At the PET-OMat-S (machine-learned potential) level, EuTa2O6 [P4/mmm] (-1.6% biaxial strain in the (001) plane) shows an atomic volume of 13.7 Å3/atom. Experiment gives unstrained EuTa2O6 (Pmmm) a volume of 13.02 Å³/atom (diffraction).